Ac2CuNiO5 [Cmmm] | r2SCAN | largest atomic moment: 1.46 μB | magnetisation: 0.00 T | lead of parallel spins over the best other order: -85 meV per magnetic atom
NpRh2Al [I4/mmm] | r2SCAN | largest atomic moment: 3.20 μB | magnetisation: 0.00 T | size of the spin polarisation at Fermi level: 0.0 % | lead of parallel spins over the best other order: -25 meV per magnetic atom
ThRhAsN [P4/nmm] | r2SCAN (remark: the magnetic order is undecided) | largest atomic moment: 0.25 μB | magnetisation: 0.05 T | size of the spin polarisation at Fermi level: 43 % | lead of parallel spins over the best other order: 0.0 meV per magnetic atom
LiMnN [F-43m] | r2SCAN | largest atomic moment: 3.74 μB | magnetisation: 0.00 T | lead of parallel spins over the best other order: -404.5 meV per magnetic atom
LaMn2Pt3 [Cmmm] | r2SCAN | largest atomic moment: 3.91 μB | magnetisation: 0.00 T | size of the spin polarisation at Fermi level: 0.0 % | lead of parallel spins over the best other order: -111 meV per magnetic atom
NaOsO3 [R-3] | r2SCAN | largest atomic moment: 1.18 μB | magnetisation: 0.00 T; vs measured: NaOsO3 (perovskite, Pnma): ordered moment = 1 μB (for Os)
Zn2Ni3MnO8 [R-3m] | r2SCAN | largest atomic moment: 2.54 μB | magnetisation: 0.59 T | size of the spin polarisation at Fermi level: 100 % | lead of parallel spins over the best other order: 10 meV per magnetic atom
NiBO3 [R-3] | r2SCAN | largest atomic moment: 1.53 μB | magnetisation: 0.28 T | lead of parallel spins over the best other order: 9.5 meV per magnetic atom
CsVI3 [P63/mmc] | r²SCAN+rVV10 | largest atomic moment: 2.61 μB | magnetisation: 0.00 T | lead of parallel spins over the best other order: -84 meV per magnetic atom; vs measured: ordered moment = 1.6 μB (CsNiCl3 type, for V, extrapolated to 0 K)
NaMnFeF7 [Imma] | r²SCAN+U | largest atomic moment: 4.08 μB | magnetisation: 0.08 T | lead of parallel spins over the best other order: -53.1 meV per magnetic atom
FrCo2F7 [P4/mmm] | r²SCAN+U | largest atomic moment: 3.08 μB | magnetisation: 0.00 T | lead of parallel spins over the best other order: -168 meV per magnetic atom
MnSnS2 [Pmmn] | r2SCAN | largest atomic moment: 3.95 μB | magnetisation: 0.00 T | lead of parallel spins over the best other order: -495.3 meV per magnetic atom
V3Te2 [I4/mmm] | r2SCAN (remark: the magnetic order is undecided) | largest atomic moment: 1.77 μB | magnetisation: 0.18 T | size of the spin polarisation at Fermi level: 41 %
perovskite YTiO3 | r2SCAN | largest atomic moment: 0.65 μB | magnetisation: 0.20 T | lead of parallel spins over the best other order: 10 meV per magnetic atom; vs measured: ordered moment = 0.77 μB (powder, for Ti, low temperature, neutron diffraction), saturation moment per atom = 0.16 μB (orthorhombic GdFeO3-type perovskite, single crystal, magnetometry)
TaMnSi [P-62m] | PBE | largest atomic moment: 1.54 μB | magnetisation: 0.08 T | size of the spin polarisation at Fermi level: 23 % | lead of parallel spins over the best other order: -54 meV per magnetic atom
SrMnSi2O6 [Imm2] | r²SCAN+U | largest atomic moment: 4.32 μB | magnetisation: 0.00 T | lead of parallel spins over the best other order: -17 meV per magnetic atom